Calculated properties

When Sc2MnSe4 (Fd-3m) is measured, the ordered moment is 3.57 μB (for Mn, 1.25 K, neutron powder diffraction).
Task: estimate the DFT (PBE) result for Sc2MnSe4 (space group I4_1/amd).
Answer: largest spin moment on one atom 4.235 μB